Relaxed structures from a DFT study of Ba on Si's site in HfSiO4 (I41/amd)

They can include metastable forms and reference structures, such as a clean host or a free molecule. Learned potentials proposed many of the starting structures, and made any amorphous part.

A periodic cell (BaHf16O64Si15), relaxed in r2SCAN with forces of up to 0.42 eV/Å left:
96
Lattice="6.5812 -6.5812 5.9708 6.5812 6.5812 5.9708 -6.5812 -6.5812 5.9708" pbc="T T T"
O -1.228 -1.617 2.651
O 1.211 -1.552 2.669
Si -0.018 -1.623 3.729
O 1.415 1.354 3.765
Hf 3.488 1.615 3.819
O 3.284 -2.859 4.151
O 3.361 -0.432 4.152
O -0.006 -2.877 4.78
O -0.04 -0.487 4.895
Hf 0.003 -4.934 5.218
Si 3.291 -1.644 5.223
O 4.446 -4.981 5.549
O -2.075 -4.948 5.641
O -4.536 -4.894 5.681
O 2.061 -4.944 5.665
O 4.541 1.643 5.669
O 2.057 1.626 5.814
O 2.078 -1.651 6.296
O 4.505 -1.579 6.293
Hf 6.555 -1.458 6.619
Si 3.314 -4.956 6.718
Si -3.277 -4.949 6.715
O 6.266 -3.535 6.697
Hf -0.005 -1.68 6.685
Hf 6.562 5.031 6.665
O 6.463 -6.19 6.817
Si 3.326 1.634 6.777
O 0.019 -6.162 7.11
O 0.008 -3.744 7.1
O 6.58 0.494 7.144
O 6.593 2.908 7.145
O 3.32 -6.167 7.794
O -3.304 -6.146 7.811
O -3.317 -3.745 7.83
O 3.382 -3.727 7.777
O 3.366 0.413 7.843
O 3.347 2.86 7.836
Hf -3.312 -8.229 8.208
Hf 3.302 -8.22 8.211
Si 0.077 -4.951 8.187
Ba 7.119 -4.411 8.209
Hf 3.293 -1.667 8.208
Si 6.568 1.714 8.227
O -1.231 -8.157 8.575
O 1.218 -8.175 8.579
O -1.231 -1.741 8.584
O 1.222 -1.733 8.565
O 5.372 -1.659 8.606
O 7.774 -1.684 8.588
O -1.142 -4.938 9.271
O 1.267 -4.924 9.271
O 7.775 1.649 9.315
O 5.357 1.659 9.303
Si -0.007 -8.191 9.638
O 5.329 -5.055 9.597
Si 0.005 -1.722 9.629
Si 6.57 -1.635 9.701
Hf 3.288 1.644 9.711
Hf 9.835 1.639 9.724
Hf 3.39 -4.96 9.756
O 3.277 -9.456 10.121
O 3.253 -7.026 10.137
O 3.29 -2.866 10.113
O 9.853 -2.901 10.12
O 9.846 -0.471 10.1
O 3.268 -0.431 10.128
O -0.009 -9.448 10.621
O 0.01 -0.47 10.616
O -0.001 -6.974 10.743
O 6.621 -2.891 10.741
O -0.001 -2.886 10.752
O 6.575 -0.432 10.775
Hf -0.064 -11.61 11.074
Si 3.264 -8.246 11.196
Hf 0.062 -4.881 11.198
Si 3.282 -1.656 11.193
Si 9.855 -1.675 11.192
Hf 6.488 -5.002 11.315
O 2.052 -4.938 11.636
O 4.467 -4.928 11.772
O 2.037 -8.253 12.267
O 4.47 -8.254 12.287
O 2.071 -1.65 12.274
O 4.506 -1.665 12.261
O 8.646 -1.663 12.268
O 11.075 -1.684 12.251
Hf 6.581 -1.652 12.676
Si 3.215 -4.934 12.759
O 6.542 -6.197 13.15
O 6.55 -3.714 13.132
O 3.198 -6.171 13.803
O 3.206 -3.715 13.821
Hf 3.298 -8.219 14.175
Si 6.569 -4.949 14.18
O 5.322 -4.97 15.214
O 7.805 -4.965 15.227

A periodic cell (BaHf16O64Si15), relaxed in r2SCAN with forces of up to 0.44 eV/Å left:
96
Lattice="6.5812 -6.5812 5.9708 6.5812 6.5812 5.9708 -6.5812 -6.5812 5.9708" pbc="T T T"
O -1.237 -1.582 2.687
O 1.212 -1.588 2.687
Si -0.012 -1.613 3.747
Hf 3.249 1.62 3.821
O 3.33 -2.858 4.182
O 3.318 -0.433 4.185
O -0.014 -2.867 4.807
O -0.009 -0.499 4.924
Hf -0.018 -4.907 5.272
Si 3.313 -1.643 5.255
O -4.51 -4.976 5.597
O 4.493 -4.967 5.611
O -2.098 -4.908 5.699
O 2.066 -4.911 5.694
O 4.526 1.657 5.683
O 2.092 1.658 5.801
O 6.585 -3.321 6.287
O 2.097 -1.682 6.334
O 4.527 -1.565 6.335
Si -3.351 -4.95 6.74
Si 3.315 -4.95 6.735
Hf -0.016 -1.682 6.695
Hf 6.57 5.054 6.687
O 6.585 -6.175 6.837
Hf 6.572 -1.312 6.768
Si 3.34 1.655 6.799
O -0.02 -6.152 7.133
O -0.014 -3.737 7.138
O 6.567 0.605 7.184
O 6.566 2.975 7.177
O -3.321 -6.154 7.823
O 3.289 -6.149 7.824
O -3.498 -3.729 7.819
O 3.456 -3.734 7.825
O 3.372 0.422 7.852
O 3.341 2.875 7.867
Hf -3.323 -8.209 8.232
Hf 3.296 -8.209 8.232
Si -0.025 -4.953 8.222
Ba 6.479 -4.231 8.178
Hf 3.266 -1.637 8.228
Si 6.569 1.813 8.28
O -1.24 -8.125 8.591
O 1.213 -8.112 8.585
O -1.244 -1.742 8.587
O 1.213 -1.742 8.589
O 5.375 -1.606 8.638
O 7.753 -1.623 8.635
O -1.238 -4.936 9.297
O 1.193 -4.941 9.296
O 5.356 1.699 9.35
O 7.779 1.701 9.351
Si -0.01 -8.191 9.64
Si -0.017 -1.751 9.637
O 5.271 -5.179 9.667
O 7.841 -5.145 9.65
Hf 3.285 1.65 9.743
Hf 9.853 1.651 9.74
Hf 3.256 -4.962 9.801
Si 6.567 -1.588 9.762
O 3.283 -2.873 10.127
O 9.854 -2.868 10.125
O 3.295 -0.446 10.127
O 9.841 -0.443 10.13
O 3.224 -9.438 10.151
O 3.231 -7.013 10.151
O 0.008 -9.634 10.343
O -0.018 -0.517 10.643
O -0.015 -7.047 10.806
O -0.015 -2.905 10.761
O 6.558 -2.863 10.763
O 6.57 -0.391 10.82
Hf -0.004 -11.679 11.043
Si 3.242 -8.222 11.224
Hf -0.022 -4.867 11.198
Si 3.282 -1.659 11.21
Si 9.854 -1.657 11.21
Hf 6.58 -5.022 11.313
O 2.025 -4.925 11.652
O 4.464 -4.93 11.769
O 4.458 -8.263 12.3
O 2.032 -8.132 12.304
O 2.067 -1.655 12.279
O 4.5 -1.662 12.28
O 8.635 -1.664 12.279
O 11.068 -1.65 12.281
Hf 6.566 -1.643 12.705
Si 3.216 -4.929 12.768
O 6.57 -6.205 13.129
O 6.572 -3.717 13.152
O 3.179 -6.158 13.827
O 3.215 -3.708 13.834
Hf 3.282 -8.222 14.195
Si 6.569 -4.971 14.176
O 5.317 -5.058 15.199
O 7.822 -5.066 15.195

A periodic cell (BaHf16O64Si15, charge -1, atomic moments summing to 0.9 μB), relaxed in r2SCAN with forces of up to 0.18 eV/Å left:
96
Lattice="6.5812 -6.5812 5.9708 6.5812 6.5812 5.9708 -6.5812 -6.5812 5.9708" pbc="T T T"
O 1.216 -1.617 2.641
O -1.224 -1.507 2.664
Si 0.011 -1.609 3.721
Hf 3.137 1.637 3.767
O 3.3 -2.868 4.149
O 3.31 -0.437 4.151
O -0.015 -2.867 4.762
O 0.056 -0.469 4.881
Hf -0.027 -4.937 5.188
Si 3.309 -1.653 5.215
O -4.421 -5.008 5.528
O 2.039 -4.961 5.611
O -2.064 -4.941 5.649
O 4.511 -4.891 5.669
O 4.556 1.646 5.675
O 2.158 1.649 5.765
O 2.1 -1.667 6.3
O 4.521 -1.665 6.296
Hf 6.625 -1.61 6.576
Hf 6.601 5.024 6.631
Si -3.316 -4.949 6.71
Si 3.236 -4.942 6.669
O 7.002 -3.546 6.699
Hf 0.008 -1.661 6.686
O 6.737 -6.221 6.801
Si 3.382 1.646 6.78
O -0.053 -6.151 7.083
O -0.043 -3.734 7.081
O 6.611 0.45 7.12
O 6.602 2.874 7.127
O -3.358 -3.709 7.749
O -3.343 -6.166 7.773
O 3.294 -6.132 7.78
O 3.221 -3.744 7.782
O 3.373 0.412 7.828
O 3.368 2.867 7.841
Hf -3.322 -8.215 8.196
Hf 3.291 -8.24 8.195
Si -0.159 -4.942 8.16
Ba 5.852 -4.618 8.237
Hf 3.281 -1.639 8.194
Si 6.605 1.664 8.2
O -1.238 -8.151 8.538
O -1.229 -1.718 8.548
O 1.214 -8.121 8.555
O 1.226 -1.759 8.576
O 5.385 -1.779 8.586
O 7.807 -1.648 8.616
O -1.335 -4.927 9.25
O 1.044 -4.942 9.258
O 5.38 1.64 9.278
O 7.784 1.644 9.312
Si -0.021 -8.157 9.605
O 7.787 -4.997 9.569
Si -0.013 -1.712 9.62
Hf 2.998 -4.968 9.66
Si 6.595 -1.667 9.685
Hf 3.324 1.631 9.72
Hf 9.868 1.645 9.707
O 3.31 -9.438 10.114
O 3.161 -7.028 10.06
O 3.242 -2.899 10.078
O 9.869 -2.86 10.107
O 3.335 -0.479 10.085
O 9.911 -0.424 10.13
O 4.925 -5.096 10.206
O -0.049 -9.408 10.58
O -0.015 -0.456 10.595
O -0.013 -6.964 10.725
O -0.012 -2.892 10.738
O 6.551 -0.437 10.741
O 6.583 -2.872 10.785
Hf 0.096 -11.539 11.117
Si 3.293 -8.201 11.167
Hf -0.058 -4.909 11.208
Si 3.294 -1.694 11.166
Si 9.885 -1.651 11.184
Hf 6.696 -4.971 11.355
O 2.173 -4.945 11.587
O 4.514 -8.171 12.233
O 2.102 -8.124 12.249
O 2.083 -1.691 12.234
O 4.504 -1.71 12.242
O 4.78 -4.913 12.272
O 11.089 -1.664 12.272
O 8.665 -1.631 12.254
Hf 6.579 -1.651 12.649
Si 3.289 -4.935 12.789
O 6.764 -6.206 13.189
O 6.768 -3.677 13.178
O 3.145 -6.161 13.843
O 3.128 -3.708 13.837
Hf 3.273 -8.238 14.167
Si 6.615 -4.936 14.191
O 5.355 -4.94 15.21
O 7.845 -4.941 15.257

A periodic cell (BaHf16O64Si15, charge -2), relaxed in r2SCAN with forces of up to 0.48 eV/Å left:
96
Lattice="6.5812 -6.5812 5.9708 6.5812 6.5812 5.9708 -6.5812 -6.5812 5.9708" pbc="T T T"
O -1.234 -1.571 2.722
O 1.228 -1.58 2.687
Si 0.012 -1.61 3.755
Hf 3.203 1.625 3.829
O 3.362 -2.855 4.187
O 3.331 -0.438 4.193
O 0.006 -2.867 4.805
O 0.102 -0.508 4.939
Hf 0.002 -4.893 5.26
Si 3.332 -1.646 5.264
O -4.466 -4.998 5.58
O 4.518 -4.935 5.639
O -2.063 -4.919 5.692
O 2.086 -4.899 5.685
O 4.541 1.662 5.683
O 2.108 1.663 5.823
O 2.114 -1.69 6.345
O 4.523 -1.587 6.358
Si -3.323 -4.94 6.733
Si 3.319 -4.946 6.742
Hf 0.019 -1.632 6.728
Hf 6.624 -1.418 6.73
Hf 6.589 5.104 6.701
Si 3.359 1.656 6.802
O 6.641 -6.129 6.879
O 0.009 -6.122 7.095
O 6.585 0.594 7.134
O 0.009 -3.714 7.158
O 6.575 2.986 7.179
O 3.297 -6.172 7.791
O -3.322 -6.147 7.81
O -3.415 -3.703 7.785
O 3.432 -3.74 7.841
O 3.416 0.418 7.845
O 3.355 2.873 7.875
Hf -3.3 -8.187 8.23
Hf 3.293 -8.204 8.232
Si -0.01 -4.955 8.222
Ba 6.305 -4.176 8.187
Hf 3.296 -1.639 8.228
Si 6.585 1.786 8.245
O 1.227 -8.075 8.52
O -1.241 -8.03 8.529
O -1.218 -1.708 8.597
O 1.233 -1.705 8.61
O 5.384 -1.576 8.643
O 7.791 -1.654 8.65
O -1.223 -4.967 9.296
O 1.197 -4.981 9.307
O 5.377 1.682 9.333
O 7.79 1.684 9.336
Si -0.008 -8.314 9.552
O 7.879 -5.096 9.627
Si 0.001 -1.724 9.663
Si 6.588 -1.584 9.742
Hf 3.3 1.628 9.738
Hf 9.881 1.644 9.75
O -0.052 -9.882 9.77
O 5.175 -5.399 9.752
Hf 3.296 -4.989 9.863
O 3.154 -7.052 10.142
O 3.299 -2.873 10.124
O 9.906 -2.862 10.121
O 3.32 -0.454 10.125
O 9.851 -0.44 10.144
O 3.23 -9.461 10.171
O 0 -2.921 10.746
O -0.004 -0.515 10.697
O 0.009 -7.218 10.774
O 6.533 -2.853 10.75
O 6.607 -0.387 10.803
Hf 0.038 -11.578 11.044
Si 3.274 -8.232 11.23
Hf -0.021 -4.898 11.174
Si 3.292 -1.664 11.205
Si 9.884 -1.662 11.209
Hf 6.571 -5.029 11.287
O 2.021 -4.926 11.672
O 4.455 -4.826 11.84
O 0.156 -9.798 12.08
O 4.524 -8.229 12.269
O 2.08 -1.664 12.277
O 4.507 -1.651 12.266
O 8.653 -1.687 12.251
O 11.087 -1.648 12.294
O 2.126 -8.087 12.355
Hf 6.579 -1.624 12.669
Si 3.201 -4.902 12.802
O 6.575 -6.138 13.131
O 6.585 -3.688 13.107
O 3.168 -6.145 13.839
O 3.191 -3.689 13.874
Hf 3.303 -8.217 14.195
Si 6.57 -4.864 14.234
O 5.284 -5.226 15.183
O 7.874 -5.198 15.174

A periodic cell (BaHf16O64Si15, charge +3, net moment 1 μB), relaxed in HSE06 with forces of up to 0.15 eV/Å left:
96
Lattice="6.5812 -6.5812 5.9708 6.5812 6.5812 5.9708 -6.5812 -6.5812 5.9708" pbc="T T T"
O 1.231 -1.621 2.64
O -1.209 -1.509 2.674
Si 0.028 -1.602 3.715
Hf 3.33 1.628 3.768
O 3.339 -2.864 4.17
O 3.31 -0.428 4.165
O -0.006 -2.835 4.782
O 0.118 -0.41 4.816
Hf -0.027 -4.936 5.207
Si 3.331 -1.644 5.237
O -4.491 -4.977 5.585
O 2.048 -4.986 5.617
O 4.521 -4.944 5.644
O -2.093 -4.945 5.667
O 2.202 1.647 5.729
O 4.572 1.638 5.668
O 2.108 -1.652 6.304
O 4.538 -1.599 6.337
Si 3.257 -4.963 6.648
Si -3.339 -4.96 6.721
Hf 0.004 -1.698 6.661
Hf 6.599 5.032 6.678
Hf 6.606 -1.305 6.844
Si 3.408 1.651 6.788
O 6.663 -6.15 6.887
O -0.065 -6.188 7.103
O -0.038 -3.761 7.082
O 6.581 2.968 7.14
O 6.626 0.622 7.166
O -3.313 -6.157 7.809
O 3.351 -6.116 7.8
O 3.276 -3.753 7.761
O -3.416 -3.74 7.793
O 3.398 0.43 7.834
O 3.371 2.861 7.845
Si -0.148 -4.971 8.139
Hf 3.314 -8.253 8.214
Hf -3.307 -8.213 8.205
Ba 5.878 -4.363 8.175
Hf 3.248 -1.604 8.204
Si 6.602 1.828 8.261
O -1.225 -1.773 8.547
O -1.212 -8.22 8.627
O 1.213 -8.179 8.622
O 1.208 -1.762 8.559
O 5.4 -1.695 8.637
O 7.771 -1.709 8.608
O 1.03 -5.003 9.255
O -1.288 -4.945 9.263
O 5.392 1.692 9.32
O 7.814 1.711 9.306
O 7.778 -5.088 9.488
Hf 2.941 -4.966 9.58
Si -0.013 -1.799 9.605
Si 0.002 -8.169 9.673
Si 6.61 -1.671 9.749
Hf 3.32 1.64 9.747
Hf 9.882 1.643 9.7
O 3.26 -9.428 10.132
O 3.159 -7.005 10.078
O 3.272 -2.913 10.072
O 9.849 -2.883 10.122
O 3.313 -0.481 10.103
O 9.87 -0.456 10.09
O -0.015 -9.64 10.534
O 4.845 -5.09 10.511
O -0.027 -0.586 10.642
O 6.638 -2.969 10.718
O 0.013 -2.949 10.723
O -0.009 -7.059 10.833
O 6.603 -0.466 10.79
Hf 0.056 -11.803 11.051
Si 3.247 -8.192 11.182
Hf -0.032 -4.885 11.212
Si 3.308 -1.702 11.175
Si 9.873 -1.656 11.19
Hf 6.799 -4.987 11.421
O 2.121 -4.947 11.565
O 0.057 -9.803 11.945
O 4.662 -4.657 11.858
O 4.492 -8.175 12.225
O 2.097 -1.688 12.247
O 4.531 -1.708 12.246
O 2.061 -8.127 12.29
O 8.663 -1.649 12.279
O 11.088 -1.65 12.263
Si 3.221 -4.92 12.734
Hf 6.59 -1.661 12.71
O 6.625 -6.205 13.132
O 6.718 -3.738 13.193
O 3.259 -6.155 13.749
O 3.265 -3.722 13.79
Hf 3.31 -8.246 14.156
Si 6.618 -4.995 14.207
O 7.851 -5.09 15.229
O 5.363 -5.045 15.207

A periodic cell (BaHf16O64Si15, charge +2), relaxed in HSE06 with forces of up to 0.19 eV/Å left:
96
Lattice="6.5812 -6.5812 5.9708 6.5812 6.5812 5.9708 -6.5812 -6.5812 5.9708" pbc="T T T"
O 1.208 -1.64 2.623
O -1.193 -1.494 2.652
Si 0.026 -1.613 3.731
Hf 3.182 1.64 3.745
O 3.304 -0.439 4.147
O 3.305 -2.866 4.156
O -0.001 -2.858 4.771
O 0.073 -0.443 4.845
Hf -0.019 -4.94 5.202
Si 3.31 -1.647 5.221
O -4.455 -4.982 5.535
O 2.059 -4.967 5.608
O -2.078 -4.941 5.654
O 4.537 -4.914 5.658
O 4.572 1.647 5.669
O 2.217 1.626 5.776
O 2.105 -1.65 6.314
O 4.529 -1.648 6.296
Si 3.26 -4.943 6.646
O 6.837 -3.533 6.596
O 6.735 -6.271 6.723
Si -3.33 -4.943 6.699
Hf 0 -1.661 6.683
Hf 6.606 -1.496 6.695
Hf 6.598 4.834 6.704
Si 3.437 1.638 6.8
O -0.063 -6.149 7.085
O -0.053 -3.727 7.088
O 6.591 0.478 7.147
O 6.598 2.84 7.146
O -3.365 -6.151 7.772
O 3.344 -6.115 7.784
O 3.255 -3.756 7.774
O -3.379 -3.716 7.752
O 3.423 0.414 7.841
O 3.402 2.855 7.847
Si -0.193 -4.939 8.139
Hf 3.291 -8.257 8.195
Hf -3.299 -8.198 8.201
Hf 3.278 -1.63 8.201
Si 6.609 1.66 8.243
Ba 5.819 -4.719 8.311
O -1.215 -8.19 8.586
O 1.217 -8.133 8.578
O 5.402 -1.831 8.593
O -1.215 -1.686 8.586
O 1.215 -1.694 8.61
O 7.791 -1.644 8.599
O 1.006 -4.949 9.245
O -1.335 -4.933 9.252
O 5.402 1.645 9.31
O 7.82 1.632 9.293
O 7.786 -4.977 9.537
Si 0.004 -8.166 9.639
Hf 2.913 -4.965 9.59
Si -0.011 -1.693 9.662
Si 6.603 -1.681 9.699
Hf 3.341 1.627 9.735
Hf 9.882 1.647 9.693
O 3.298 -9.426 10.109
O 3.175 -7.014 10.051
O 3.261 -2.928 10.082
O 9.866 -2.858 10.105
O 3.331 -0.498 10.097
O 9.907 -0.429 10.106
O 0.004 -9.466 10.607
O 4.797 -5.111 10.614
O 6.564 -0.456 10.747
O -0.038 -0.443 10.699
O -0.008 -6.998 10.765
O -0.002 -2.885 10.762
O 6.585 -2.902 10.767
Hf 0.075 -11.53 11.01
Si 3.276 -8.196 11.165
Hf -0.071 -4.928 11.182
Si 3.296 -1.712 11.174
Si 9.89 -1.648 11.179
Hf 6.856 -4.951 11.356
O 2.107 -4.964 11.567
O 4.64 -4.566 11.919
O 4.502 -8.175 12.228
O 2.081 -8.134 12.247
O 2.075 -1.726 12.233
O 4.499 -1.684 12.26
O 11.098 -1.673 12.267
O 8.677 -1.63 12.259
Si 3.205 -4.905 12.744
Hf 6.579 -1.638 12.659
O 6.623 -6.165 13.125
O 6.754 -3.688 13.157
O 3.28 -6.144 13.749
O 3.203 -3.711 13.805
Hf 3.292 -8.242 14.156
Si 6.626 -4.934 14.164
O 7.851 -4.996 15.209
O 5.383 -4.925 15.194

A periodic cell (BaHf16O64Si15, charge +1, net moment 1 μB), relaxed in HSE06 with forces of up to 0.21 eV/Å left:
96
Lattice="6.5812 -6.5812 5.9708 6.5812 6.5812 5.9708 -6.5812 -6.5812 5.9708" pbc="T T T"
O 1.223 -1.635 2.625
O -1.208 -1.464 2.659
Si 0.028 -1.602 3.708
Hf 3.187 1.644 3.748
O 3.313 -0.435 4.144
O 3.307 -2.864 4.16
O -0.007 -2.848 4.757
O 0.085 -0.431 4.831
Hf -0.022 -4.942 5.181
Si 3.313 -1.642 5.216
O -4.444 -4.978 5.546
O 2.048 -4.963 5.601
O -2.072 -4.951 5.651
O 4.517 -4.923 5.663
O 4.566 1.648 5.662
O 2.217 1.609 5.791
O 2.105 -1.64 6.297
O 4.524 -1.638 6.298
Si 3.243 -4.943 6.647
O 6.829 -3.534 6.649
Hf 6.608 5.003 6.626
Si -3.322 -4.946 6.705
Hf -0.001 -1.669 6.656
Hf 6.605 -1.504 6.673
O 6.733 -6.212 6.827
Si 3.443 1.636 6.802
O -0.057 -6.164 7.09
O -0.05 -3.745 7.066
O 6.595 0.494 7.142
O 6.594 2.892 7.124
O -3.366 -3.713 7.748
O -3.345 -6.149 7.779
O 3.3 -6.115 7.783
O 3.242 -3.753 7.768
O 3.43 0.415 7.844
O 3.396 2.856 7.845
Si -0.185 -4.947 8.134
Hf 3.298 -8.255 8.191
Hf -3.306 -8.194 8.202
Hf 3.281 -1.631 8.192
Si 6.609 1.71 8.215
Ba 5.808 -4.764 8.343
O -1.221 -1.74 8.533
O -1.212 -8.227 8.6
O 1.216 -8.168 8.591
O 5.399 -1.814 8.594
O 1.219 -1.749 8.56
O 7.793 -1.648 8.603
O -1.331 -4.932 9.242
O 1.014 -4.948 9.242
O 5.401 1.666 9.294
O 7.815 1.651 9.28
Hf 2.911 -4.961 9.594
O 7.8 -4.928 9.566
Si -0.014 -1.741 9.603
Si 0.006 -8.209 9.664
Si 6.6 -1.681 9.697
Hf 3.334 1.63 9.739
Hf 9.889 1.651 9.699
O 3.162 -7.01 10.043
O 3.303 -9.425 10.106
O 3.279 -2.928 10.079
O 9.871 -2.855 10.107
O 3.334 -0.499 10.088
O 9.898 -0.429 10.095
O -0.032 -0.502 10.601
O 0.015 -9.477 10.673
O 4.78 -5.13 10.672
O -0.001 -2.91 10.721
O 6.565 -0.453 10.742
O -0.009 -6.998 10.755
O 6.574 -2.893 10.783
Hf 0.077 -11.648 11.102
Si 3.273 -8.191 11.154
Hf -0.067 -4.908 11.195
Si 3.311 -1.708 11.168
Si 9.883 -1.641 11.174
Hf 6.859 -4.945 11.375
O 2.115 -4.96 11.568
O 4.633 -4.546 11.953
O 4.501 -8.158 12.206
O 2.085 -8.135 12.246
O 2.094 -1.714 12.222
O 4.509 -1.677 12.26
O 8.668 -1.634 12.254
O 11.085 -1.649 12.261
Hf 6.579 -1.65 12.676
Si 3.2 -4.896 12.755
O 6.616 -6.175 13.138
O 6.763 -3.706 13.179
O 3.276 -6.144 13.749
O 3.195 -3.706 13.816
Hf 3.29 -8.244 14.146
Si 6.626 -4.952 14.201
O 7.856 -5.021 15.234
O 5.376 -4.936 15.216

A periodic cell (BaHf16O64Si15), relaxed in HSE06 with forces of up to 0.15 eV/Å left:
96
Lattice="6.5812 -6.5812 5.9708 6.5812 6.5812 5.9708 -6.5812 -6.5812 5.9708" pbc="T T T"
O 1.223 -1.634 2.63
O -1.213 -1.468 2.661
Si 0.025 -1.605 3.708
Hf 3.189 1.648 3.749
O 3.311 -0.432 4.142
O 3.305 -2.859 4.152
O -0.009 -2.85 4.754
O 0.076 -0.427 4.831
Hf -0.023 -4.943 5.163
Si 3.307 -1.642 5.211
O -4.428 -4.954 5.554
O -2.066 -4.945 5.65
O 2.039 -4.949 5.589
O 4.498 -4.926 5.663
O 4.564 1.648 5.655
O 2.219 1.615 5.799
O 4.507 -1.652 6.295
O 2.096 -1.637 6.29
Si 3.227 -4.939 6.644
Hf 6.617 -1.705 6.601
Hf 6.611 4.996 6.608
Si -3.311 -4.934 6.711
Hf 0.002 -1.656 6.67
O 6.755 -6.244 6.837
O 6.79 -3.628 6.829
Si 3.449 1.635 6.803
O -0.047 -6.144 7.069
O -0.044 -3.73 7.065
O 6.595 0.427 7.121
O 6.601 2.852 7.123
O -3.348 -6.145 7.776
O 3.255 -6.124 7.763
O 3.229 -3.757 7.768
O -3.333 -3.708 7.757
O 3.42 0.414 7.843
O 3.403 2.857 7.841
Si -0.175 -4.935 8.129
Hf 3.292 -8.253 8.179
Hf -3.309 -8.189 8.194
Hf 3.3 -1.637 8.185
Si 6.607 1.638 8.189
Ba 5.758 -4.899 8.39
O -1.217 -1.72 8.536
O -1.22 -8.173 8.55
O 1.218 -8.122 8.551
O 5.382 -1.834 8.608
O 1.224 -1.732 8.565
O 7.816 -1.653 8.618
O -1.326 -4.935 9.229
O 1.025 -4.938 9.236
O 5.399 1.639 9.281
O 7.808 1.619 9.274
Si -0.002 -8.17 9.617
Hf 2.923 -4.958 9.595
O 7.81 -4.925 9.584
Si -0.01 -1.707 9.617
Si 6.601 -1.695 9.677
Hf 3.33 1.63 9.736
Hf 9.891 1.652 9.702
O 3.181 -7.008 10.037
O 3.314 -9.421 10.094
O 3.269 -2.928 10.078
O 9.89 -2.856 10.107
O 3.326 -0.494 10.087
O 9.905 -0.426 10.097
O 0.01 -9.413 10.607
O -0.03 -0.466 10.61
O -0.006 -6.977 10.718
O 4.769 -5.113 10.733
O 0 -2.902 10.717
O 6.561 -0.461 10.731
O 6.576 -2.892 10.789
Si 3.29 -8.192 11.147
Hf 0.086 -11.524 11.19
Hf -0.059 -4.938 11.209
Si 3.308 -1.707 11.161
Si 9.89 -1.641 11.168
Hf 6.861 -4.93 11.382
O 2.122 -4.96 11.565
O 4.628 -4.523 12.008
O 2.106 -8.16 12.237
O 4.516 -8.153 12.2
O 2.099 -1.723 12.224
O 4.507 -1.674 12.244
O 8.67 -1.642 12.235
O 11.082 -1.65 12.264
Hf 6.58 -1.637 12.652
Si 3.186 -4.89 12.768
O 6.627 -6.155 13.155
O 6.773 -3.69 13.19
O 3.272 -6.143 13.752
O 3.162 -3.701 13.828
Hf 3.28 -8.242 14.147
Si 6.627 -4.929 14.226
O 5.366 -4.905 15.223
O 7.858 -4.98 15.257

A periodic cell (BaHf16O64Si15, charge -2), relaxed in HSE06 with forces of up to 0.35 eV/Å left:
96
Lattice="6.5812 -6.5812 5.9708 6.5812 6.5812 5.9708 -6.5812 -6.5812 5.9708" pbc="T T T"
O 1.205 -1.613 2.64
O -1.229 -1.519 2.663
Si 0.002 -1.614 3.715
Hf 3.119 1.639 3.75
O 3.308 -0.438 4.145
O 3.297 -2.857 4.156
O -0.02 -2.869 4.755
O 0.057 -0.473 4.865
Hf -0.042 -4.94 5.19
Si 3.308 -1.645 5.214
O -4.425 -5.037 5.514
O 2.037 -4.96 5.624
O -2.074 -4.941 5.646
O 4.5 -4.886 5.673
O 2.164 1.648 5.728
O 4.562 1.644 5.676
O 2.102 -1.675 6.292
O 4.513 -1.653 6.293
Hf 6.632 -1.653 6.553
Hf 6.599 5.021 6.615
Si -3.327 -4.948 6.695
Si 3.237 -4.942 6.678
O 7.036 -3.53 6.663
Hf 0.016 -1.656 6.684
O 6.737 -6.236 6.785
Si 3.37 1.643 6.758
O -0.042 -6.142 7.085
O -0.04 -3.736 7.087
O 6.625 0.449 7.118
O 6.612 2.865 7.128
O -3.367 -3.708 7.728
O -3.358 -6.159 7.762
O 3.31 -6.139 7.77
O 3.235 -3.745 7.778
O 3.355 0.415 7.81
O 3.356 2.86 7.822
Hf -3.331 -8.217 8.191
Hf 3.28 -8.242 8.191
Si -0.142 -4.94 8.173
Ba 5.85 -4.667 8.212
Hf 3.285 -1.647 8.191
Si 6.601 1.654 8.199
O -1.244 -8.126 8.517
O -1.225 -1.713 8.545
O 1.206 -8.099 8.552
O 1.224 -1.776 8.575
O 5.389 -1.798 8.579
O 7.812 -1.653 8.629
O -1.336 -4.929 9.239
O 1.047 -4.939 9.28
O 5.364 1.636 9.261
O 7.764 1.637 9.324
O 7.768 -4.989 9.547
Si -0.033 -8.134 9.587
Si -0.011 -1.716 9.616
Hf 3.061 -4.976 9.696
Si 6.59 -1.677 9.675
Hf 3.279 1.626 9.688
Hf 9.852 1.647 9.729
O 3.157 -7.061 10.039
O 3.296 -9.454 10.122
O 3.235 -2.875 10.066
O 9.875 -2.858 10.1
O 3.338 -0.473 10.079
O 9.914 -0.43 10.141
O 4.87 -5.088 10.298
O -0.108 -9.383 10.547
O -0.019 -0.468 10.591
O -0.01 -6.958 10.714
O -0.015 -2.893 10.733
O 6.54 -0.445 10.73
O 6.577 -2.869 10.778
Hf 0.093 -11.507 11.101
Si 3.295 -8.208 11.161
Hf -0.04 -4.915 11.217
Si 3.291 -1.687 11.157
Si 9.887 -1.657 11.181
Hf 6.643 -4.971 11.356
O 2.283 -4.944 11.625
O 4.518 -8.166 12.219
O 2.119 -8.092 12.246
O 2.086 -1.688 12.226
O 4.495 -1.718 12.233
O 8.669 -1.623 12.244
O 11.084 -1.68 12.267
O 4.935 -4.881 12.619
Hf 6.582 -1.653 12.638
Si 3.375 -4.927 12.844
O 6.84 -6.225 13.19
O 6.87 -3.642 13.181
O 3.135 -6.158 13.874
O 3.088 -3.7 13.867
Si 6.516 -4.925 14.128
Hf 3.268 -8.23 14.163
O 5.339 -4.937 15.248
O 7.784 -4.929 15.226
